[LDA] Si6C3Sn2Ge (Fmm2): theoretical band-gap energy = 0.0 eV
[r²SCAN] orthorhombic Ga4S4TeSe (Imm2): theoretical band-gap energy = 2.5 eV
[r2SCAN+rVV10] monoclinic In2Ga2Se3Te (Cm), +2% biaxial strain in the (100) plane: theoretical band-gap energy = 0.5 eV
[r2SCAN+SOC] monoclinic CdSn2I6 (C2/m), +1% uniaxial strain along [100]: theoretical band-gap energy = 1.8 eV
[r²SCAN] NbRu2Ni (P4/mmm): theoretical band-gap energy = 0.0 eV
[r2SCANh] cubic SrCaSc4O8 (F-43m), +2.25% biaxial strain in the (110) plane: theoretical band-gap energy = 5.0 eV
[HSE06] tetragonal SrNiGaGe2 (I4mm), on the lattice of SrNiSnGe2: theoretical band-gap energy = 0.0 eV
[HSE06] trigonal BaMgPd2Zn2 (P-3m1), +0.5% biaxial strain in the (11-20) plane: theoretical band-gap energy = 0.0 eV
[HISS] tetragonal WIr2Cu (I4/mmm): theoretical band-gap energy = 0.0 eV
[HSE06+D3(BJ)] orthorhombic InSbSe3 (Cmc21), -1.5% uniaxial strain along [100]: theoretical band-gap energy = 0.8 eV [experimental value: unstrained InSbSe3 (α, orthorhombic): band gap = 1.1 eV]
[HSEsol] cubic Rb2SeCl6 (Fm-3m): theoretical band-gap energy = 3.4 eV
[HSE06] orthorhombic alumina (Al2O3) (Cmc21): theoretical band-gap energy = 6.0 eV [experimental value: Al2O3 (phase not stated): band gap = 9.2 eV]
[HSE03] CuAl4Si (R-3m): theoretical band-gap energy = 0.0 eV
[rMS-RPBEl] trigonal NbGaF6 (P312), +0.8% biaxial strain in the (0001) plane: theoretical band-gap energy = 4.1 eV
[HISS] tetragonal TiHg (P4/nmm): theoretical band-gap energy = 0.0 eV
[HISS] CaTiIr2Ge (I-4m2): theoretical band-gap energy = 0.0 eV
[GGA-PBEsol] tetragonal Pb4ZnS3Se2 (I4mm), on the lattice of Pb4CdS3Se2: theoretical band-gap energy = 0.2 eV
[TPSS] zinc-blende indium antimonide (F-43m), +4.5% biaxial strain in the (111) plane: theoretical band-gap energy = 0.0 eV [experimental value: unstrained InSb (cubic, F-43m): band gap = 0.18 eV (300 K)]
[r²SCAN] B3 beryllium selenide, -0.5% biaxial strain in the (001) plane: theoretical band-gap energy = 3.1 eV [experimental value: unstrained BeSe (F-43m): band gap = 4.0 eV]
[r2SCANh] trigonal GaAl2NP2 (P3m1), +0.5% biaxial strain in the (0001) plane: theoretical band-gap energy = 1.0 eV
[optB88-vdW] trigonal Sc3N2 (P-3m1): theoretical band-gap energy = 0.0 eV
[HSE06] alpha-lithium oxide, +1.5% uniaxial strain along [001]: theoretical band-gap energy = 6.6 eV [experimental value: unstrained Li2O (Fm-3m): band gap = 8.0 eV]
[LDA] cubic K2NaIrH6 (Fm-3m): theoretical band-gap energy = 2.4 eV
[HSE06] NaCdP (F-43m), on the lattice of NaCdAs: theoretical band-gap energy = 0.6 eV
[OFR2] Cu3In (Pm-3m): theoretical band-gap energy = 0.0 eV
[PBE0] zinc-blende GaSb (F-43m), +2.25% shear strain between [110] and [001]: theoretical band-gap energy = 1.3 eV [experimental value: unstrained GaSb (sphalerite, F-43m): band gap = 0.72 eV (at Γ)]
[TASK] Ca6PtO8 (Fm-3m): theoretical band-gap energy = 2.7 eV
[HSE12] monoclinic Ba3Sr3S2Se4 (C2): theoretical band-gap energy = 3.3 eV
[vdW-DF3-opt2] Mg2SiGeAs4 (I-4): theoretical band-gap energy = 0.9 eV
[HSE06] tetragonal silver gallium selenide (AgGaSe2) (P-4m2), +1.6% uniaxial strain along [110]: theoretical band-gap energy = 0.9 eV [experimental value: unstrained AgGaSe2 (I-42d): band gap = 1.83 eV]
[r²SCAN] wulfenite (lead molybdate) (I41/a), at 12 GPa: theoretical band-gap energy = 2.2 eV
[r2SCAN+D3(BJ)+SOC] triclinic Cu2TlAlS3Se (P1): theoretical band-gap energy = 0.4 eV